{"formula": "SrK2P6", "sg": "P6/mmm", "xc": "r²SCAN+rVV10", "volume per atom [Å3/atom]": 28.0}
{"formula": "MgNa2SiS4", "sg": "Pc", "xc": "DFT (PBEsol)", "volume per atom [Å3/atom]": 23.5}
{"formula": "MgGaO(BO3)", "sg": "Pnma", "xc": "r2SCAN meta-GGA", "volume per atom [Å3/atom]": 9.4}
{"formula": "Ta2SrNa2O7", "sg": "I4/mmm", "xc": "r2SCAN meta-GGA", "volume per atom [Å3/atom]": 13.3}
{"formula": "NaInSe2", "sg": "I-42d", "xc": "DFT (PBEsol)", "volume per atom [Å3/atom]": 29.9, "measured": "NaInSe2 (R-3m): volume = 23.79 Å³/atom (diffraction)"}
{"formula": "ReMoO2Br4", "sg": "Cm", "xc": "optB86b-vdW", "volume per atom [Å3/atom]": 21.2}
{"formula": "Hg2NBr", "sg": "P63/mmc", "xc": "r²SCAN+rVV10", "volume per atom [Å3/atom]": 26.8}
{"formula": "CaRbSb", "sg": "P4/nmm", "xc": "r²SCAN+rVV10", "volume per atom [Å3/atom]": 40.3}
{"formula": "Mg2CaSb2", "sg": "P-3m1", "xc": "r2SCAN meta-GGA", "volume per atom [Å3/atom]": 28.5, "measured": "volume = 28.51 Å³/atom (diffraction)"}
{"formula": "RuRhSb2", "sg": "Pmn21", "xc": "r²SCAN+rVV10", "volume per atom [Å3/atom]": 18.3}
{"formula": "SnPbBaLi", "sg": "Cmcm", "xc": "r2SCAN meta-GGA", "volume per atom [Å3/atom]": 30.6}
{"formula": "Be2BaSi2", "sg": "I4/mmm", "xc": "r2SCAN meta-GGA", "volume per atom [Å3/atom]": 17.8}
{"formula": "Pb3BaS4", "sg": "I4/mmm", "xc": "r²SCAN+rVV10", "volume per atom [Å3/atom]": 27.8}
{"formula": "InScLa2", "sg": "P4/mmm", "xc": "r2SCAN meta-GGA", "volume per atom [Å3/atom]": 29.5}
{"formula": "Sc2Ge2O7", "sg": "C2/c", "xc": "r2SCAN meta-GGA", "volume per atom [Å3/atom]": 10.3}
{"formula": "BiLi3Br6", "sg": "P31m", "xc": "r2SCAN meta-GGA", "volume per atom [Å3/atom]": 30.1}
{"formula": "InTi3", "sg": "Pm-3m", "case": "no spin", "xc": "r2SCAN meta-GGA", "volume per atom [Å3/atom]": 17.9}
{"formula": "3R-ZrCl2", "sg": "R3m", "xc": "r²SCAN+rVV10", "volume per atom [Å3/atom]": 21.4, "measured": "volume = 21.33 Å³/atom (diffraction)"}
{"formula": "RaPdPb", "sg": "P213", "xc": "r²SCAN+rVV10", "volume per atom [Å3/atom]": 32.7}
{"formula": "RbKSe", "sg": "P-62m", "xc": "r²SCAN+rVV10", "volume per atom [Å3/atom]": 36.1}
{"formula": "In2ZnSe4", "sg": "Amm2", "xc": "r2SCAN meta-GGA", "volume per atom [Å3/atom]": 27.6, "measured": "In2ZnSe4 (I-4): volume = 26.60 Å³/atom (diffraction)"}
{"formula": "VZnLiO4", "sg": "Ima2", "xc": "r2SCAN meta-GGA", "volume per atom [Å3/atom]": 10.3}
{"formula": "Rh2BaSi2", "sg": "I4/mmm", "xc": "DFT (PBEsol)", "volume per atom [Å3/atom]": 19.7}
{"formula": "NaPF6", "sg": "R-3", "xc": "r²SCAN+rVV10", "volume per atom [Å3/atom]": 15.1, "measured": "NaPF6 (Fm-3m): volume = 13.79 Å³/atom (diffraction)"}